Calculated properties

* Ni3Pb (space group #221): PBEsol+SOC density of electronic states g(E) within roughly 0.2 eV on either side of the Fermi level 0.731 states/eV per atom
* MgHf2B6 (space group #191): GGA-PBEsol elastic stiffness c33 439.3 GPa, elastic stiffness c44 202.0 GPa, Poisson's ratio ν_H in the Hill approximation 0.142, longitudinal acoustic velocity (polycrystalline average) 7.738 km s⁻¹, S-wave velocity of the polycrystalline material 4.999 km s⁻¹, Debye temperature (elastic) 767.4 K
* KLi2InF6 (space group R-3): HSE formation energy -2.89 eV/atom
* Al6N5Sb (space group R3): r2SCAN0 theoretical band gap 3.29 eV
* TaNb2Ru8Co (space group #8), -0.5% biaxial strain parallel to (001): GGA-PBEsol average volume per atom 13.9 Å^3/atom
* ordered SnSe0.4Te0.6 (space group #71), in the Pb5Se2Te3 lattice: HSE theoretical min. direct gap 0.244 eV
* ZrMoSe4 (space group #10): vdW-DF (remark: doubtful: it includes the strain energy of another functional's geometry) formation energy -0.80 eV/atom
* hcp gadolinium metal: GGA-PBEsol magnetic moment per atom 7.63 Bohr magnetons per atom [lab value: saturation moment per atom = 7.55 μB (literature value for single crystal)]
* Hf4Zr4Mo3WIr4 (space group #215): GGA-PBEsol average volume per atom 17.3 Å^3/atom
* Ca3Ag2Ga (space group P4/mmm), +2% biaxial strain in the (100) plane: HISS density of electronic states g(E) within roughly 0.2 eV on either side of the Fermi level 0.523 states/eV per atom, energy difference ΔE with respect to the unstrained lattice 4.535 meV per atom, ⟨σ_∥⟩ (tension positive) 1.367 GPa
* Sc5PtAu4 (space group #123): SCAN+rVV10 formation energy -1.16 eV/atom
* Pb3SnS4 (space group #65), under 6 GPa pressure: PBE0 (remark: doubtful: the run may have ended in a false, metastable or unconverged electronic or spin state) theoretical min. direct gap 0.787 eV
* Ti3Pt3Ge2Si (space group #44): GGA-PBEsol average volume per atom 17.0 Å^3/atom
* BaLuCuFeO5 (space group #99), uniaxial [110] strain of +1.5%: r2SCAN+rVV10 (remark: not the ground state) density of electronic states g(E) within roughly 0.2 eV on either side of the Fermi level 0.114 states/eV per atom, spin polarization P close to the Fermi level 33.16 %, maximum local spin moment 3.986 Bohr magnetons
* ScFeC2 (space group #129): PBEsol+SOC magnetic moment per atom 0.19 Bohr magnetons per atom
* TiCu2Al5 (space group #139): BEEF-vdW density of electronic states g(E) within roughly 0.2 eV on either side of the Fermi level 0.392 states/eV per atom
* C6H2B2Cl2O4 (space group #2), under 2 GPa pressure: HSE06+D3 CBM effective mass 1.55 m_0
* CoRh (space group #62): r2SCAN+SOC density of electronic states g(E) within roughly 0.2 eV on either side of the Fermi level 0.768 states/eV per atom, maximum local spin moment 2.094 Bohr magnetons, highest atom-resolved orbital moment m_L in absolute value 0.097 Bohr magnetons
* ZrCuGa (space group P63/mmc): RPA@r2SCAN formation energy -0.47 eV/atom
* Mg2ZnHg4Te7 (space group #160): r²SCAN average volume per atom 34.0 Å^3/atom
* Hf2Zr2CN3 (space group P3m1), +3% biaxial strain in the (0001) plane, other dimensions held: optB88-vdW density of electronic states g(E) within roughly 0.2 eV on either side of the Fermi level 0.261 states/eV per atom
* Ti8Fe6IrPt (space group #139): OFR2 (remark: doubtful: it includes the strain energy of another functional's geometry) formation energy -0.51 eV/atom
* LuHI2 (space group P63/mmc), +0.8% uniaxial strain along [11-20]: rev-vdW-DF2 average volume per atom 25.3 Å^3/atom
* NbRu3O8 (space group #12), +2% biaxial strain parallel to (001): MN15-L density of electronic states g(E) within roughly 0.4 eV on either side of the Fermi level 0.583 states/eV per atom
* Mg2Y2Rh4SnSi3 (space group #1): GGA-PBEsol density of electronic states g(E) within roughly 0.4 eV on either side of the Fermi level 0.454 states/eV per atom
* CoRuBr6 (space group #12): PET-OMat-S (machine-learned potential) (remark: doubtful: it includes the strain energy of another functional's geometry) formation energy -0.36 eV/atom
* C12H8AgN5O3 (space group C2), at 1.5 GPa: HSE06+D3(BJ) theoretical band gap 3.15 eV
* Mg2Zn2S3Se (space group #160): GGA-PBEsol CBM effective mass 0.18 m_0
* Mn4VFeSn2N2 (space group #139), in the Mn4VFeGe2N2 lattice: TASK (remark: doubtful) density of electronic states g(E) within roughly 0.2 eV on either side of the Fermi level 0.614 states/eV per atom, spin polarization P close to the Fermi level -57.00 %, maximum local spin moment 2.957 Bohr magnetons
* Sc3Ru2Ga (space group #123): GGA-PBEsol minimum optical phonon frequency ω_min at the Γ point (imaginary modes negative) 99.83 1/cm
* MgTi2N (space group #12): MS0 formation energy -0.93 eV/atom
* Cs2BaCdAs2 (space group #107): SevenNet-0 (machine-learned potential) (remark: doubtful: it relaxed to a cell whose proportions differ from the given one's by over 8%) highest Γ-point phonon frequency of the simulation cell 148.1 1/cm, energy difference ΔE with respect to the P-4m2 ordered configuration 5.512 meV per atom